First-principles data

| formula | space group | case | method | remark | calculated energy band gap [eV] | experiment |
|---|---|---|---|---|---|---|
| PdGe | F4̄3m, no. 216 | - | optB88-vdW | - | 0.00 | - |
| Nb5WCr4 | P4/mmm | - | r²SCAN | - | 0.00 | - |
| phenanthrene (C₁₄H₁₀) | - | - | HSEsol | - | 3.55 | - |
| CuGaTi₂O₆ | R3, no. 146 | (101̄0) in-plane biaxial strain of -2.4% | GGA-PBEsol | - | 0.92 | - |
| AgZnTaO₄ | I4̄, no. 82 | - | r2SCAN50 | - | 6.82 | - |
| Fe₃Co₂Pt₆Ni | Amm2, no. 38 | at 1.5 GPa | GGA-PBEsol | - | 0.00 | - |
| Au₉Li | Pmmm, no. 47 | - | HISS | - | 0.00 | - |
| MoO3 | Cmcm | - | HISS | - | 1.60 | MoO3 (orthorhombic layered, Pnma): band gap = 3.0 eV |
| InGa3Al2N6 | C222 | - | HSE | - | 3.05 | - |
| Ba₃RhC₃N₃ | P6₃/m, no. 176 | at 8 GPa | ωB97X | - | 5.17 | - |
| MnAu₂In | Pmmm, no. 47 | - | HSE | - | 0.00 | - |
| MgCdCoAs2O8 | P1 | - | HSE | - | 3.22 | - |
| CoTi2Si2 | C2/m | - | TM | - | 0.00 | - |
| Cd₂Zn₂Hg₂S₃Se₃ | P1, no. 1 | ordered, space group P1, 75% unlike pairs | r²SCAN | - | 0.81 | - |
| WTi₂Al₃ | Amm2, no. 38 | - | DFT-LDA | - | 0.00 | - |
| AgCrP2S6 | P2/c | - | HSE | not the ground state; doubtful: the step to a band edge, which was taken from another method's bands, may not hold here | 2.05 | optical gap = 1.32 eV (300 K, absorption onset from transmission and reflection) |
| KVCl6 | F-43m | - | r²SCAN | - | 0.94 | - |
| Cu₂CdIn₂Se₅ | Cm, no. 8 | - | r2SCAN0 | - | 1.42 | - |
| TiW₂Mn | P4/nmm, no. 129 | - | vdW-DF | - | 0.00 | - |
| K₂VCl₃F | Immm, no. 71 | collinear AFM, moments changing sign from one (110) plane to the next | HSE12s | - | 4.59 | - |
| VS₂H | R3m, no. 160 | +3% uniaxial deformation along [11̄00] | HSE06+D3 | - | 1.63 | - |
| AuNi₈CuSn₂ | P3m1, no. 156 | - | r2SCAN+rVV10 | - | 0.00 | - |
| Hf₂BAs | Cmcm, no. 63 | - | HSE | - | 0.00 | - |
| Be8CoIrAl2 | P-4m2 | -1% uniaxial strain along [100] | PBEsol0 | doubtful: the k-points may have missed a band edge, or a crossing of bands | 1.33 | - |